Computed values

Compound, Symmetry, System, Theory, Remark, Result, experiment
Al1 As2 In2 P1, P3m1, -, HSE12s, -, effective mass of electrons 0.09 mₑ, -
C4 Mo1 Si2 Ta1, P3m1, -, GGA-PBEsol, -, elastic constant C33 400.5 GPa; elastic constant C44 45.82 GPa; isotropic Poisson ratio (VRH) 0.330; polycrystalline P-wave velocity 6.957 km/s; shear sound speed (polycrystalline) 3.503 km/s; θD from the mean sound velocity 513.1 K, -
rock-salt ScN, -, "biaxial ε∥ = -0.5%, (001) plane", GGA-PBEsol, without LO-TO splitting, maximum zone-center phonon frequency (no LO-TO splitting) 320 1/cm, "ScN (Fm-3m): highest zone-centre phonon 340.7 cm⁻¹ (film, spectroscopic ellipsometry)"
Fe4IrCoGe2, P-4m2, -, PBEsol+SOC, -, magnetization M 1.2 Bohr magnetons per atom, -
Au1 Bi2 Cu1 Te6, Cm, -, HSE06, -, volume 33 Å³/atom, -
Cl5 Cu1 Li4, R3m, -, MACE-MPA-0 (machine-learned potential), -, formation energy per atom -1.6 eV atom⁻¹, -
Co4 Fe3 Ni3, P3m1, -, GGA-PBEsol, doubtful, formation energy per atom 0.0 eV atom⁻¹, -
Mo1 Si2 W3, Fmm2, -, r²SCAN, -, D_calc 13.48 g/cc; mean nearest-neighbor separation 2.517 Å; lattice constant a 4.904 Å; lattice constant b 8.407 Å; unit-cell edge length c 8.408 Å; mean distance d_avg of the 15 nearest atoms from the W site 2.913 Å, -
Co1 Ni2 Pt3 V3, Imm2, -, GGA-PBEsol, -, electronic density of states near the Fermi level (within about 0.2 eV) 1.450 states/eV per atom, -
Sc4Ag2CuAl, R-3m, -, HSE03, -, electronic density of states near the Fermi level (within about 0.2 eV) 0.649 states/eV per atom; isotropic Poisson ratio (VRH) 0.294; polycrystalline P-wave velocity 5.144 km/s; shear sound speed (polycrystalline) 2.776 km/s; θD from the mean sound velocity 342.9 K, -
Cd2 O6 Sc1 Ta1, P4/mmm, -, MACE-MPA-0 (machine-learned potential), -, lowest optical-branch frequency at the BZ center (negative for an imaginary mode) -151.9 1/cm, -
Cd1 Ge1 K2, Cmcm, -, r²SCAN, -, volume 34 Å³/atom, -
In6 O12 W1, R-3, "biaxial ε∥ = +0.75%, (11-20) plane", HSE06, -, computed minimum direct band gap 3.720 eV; E(ε) − E(0) 0.993 meV atom⁻¹; mean biaxial stress (tension positive) 1.981 GPa, -
Ag1 Au3 In5, I-4m2, -, PET-OMat-S (machine-learned potential), without LO-TO splitting, maximum zone-center phonon frequency (no LO-TO splitting) 142 1/cm, -
Bi1 P2 Sc3, P63/mmc, uniaxially strained by -3% along [0001], TM, "doubtful: the average over energy may be far from the value at the Fermi level itself, and can even change the other way", electronic density of states near the Fermi level (within about 0.4 eV) 0.368 states/eV per atom, -
Li3Ga, Fm-3m, -, BEEF-vdW, -, formation energy per atom -0.2 eV atom⁻¹, -
ferroelectric perovskite CdTiO3, Pna21, "biaxial ε∥ = -0.75%, (010) plane", GGA-PBEsol, -, volume 11 Å³/atom, unstrained CdTiO3 (Pna21): volume 11.03 Å³/atom (diffraction)
Cr1 Cs1 S7 Sb2, C2, -, GGA-PBEsol, without LO-TO splitting, maximum zone-center phonon frequency (no LO-TO splitting) 392 1/cm, -
H1 Lu1 O1, F-43m, -, HSE06+BSE, doubtful, binding energy of the lowest Q = 0 exciton 0.423 eV; energy of the first bright exciton 5.149 eV; refractive index at 589 nm including excitonic effects 2.329, -
Mo1 O6 W1, -, "two-dimensional structure, biaxial strain ε∥ = +1.6%", LDA, doubtful, electron affinity 6.8 eV, -
Sn4Si9C, Cm, -0.8% uniaxial strain along [001], BEEF-vdW, -, E(ε) − E(0) 0.647 meV atom⁻¹; uniaxial stress (tension positive) -1.132 GPa, -
Ag2 Ga2 Mg1 Sr1, P-3m1, -, SCAN, doubtful: it includes the strain energy of another functional's geometry, formation energy per atom -0.4 eV atom⁻¹, -
Cd3Mg2Te5, R3m, +1.6% biaxial strain in the (0001) plane, LDA, -, effective mass of electrons 0.08 mₑ, -
Al4 Cu1 Pt2, I4/mmm, using the Co2CuAl4 cell parameters, PET-OMat-S (machine-learned potential), -, elastic constant C44 79.36 GPa; isotropic Poisson ratio (VRH) 0.351; polycrystalline P-wave velocity 5.487 km/s; shear sound speed (polycrystalline) 2.630 km/s; θD from the mean sound velocity 368.7 K, -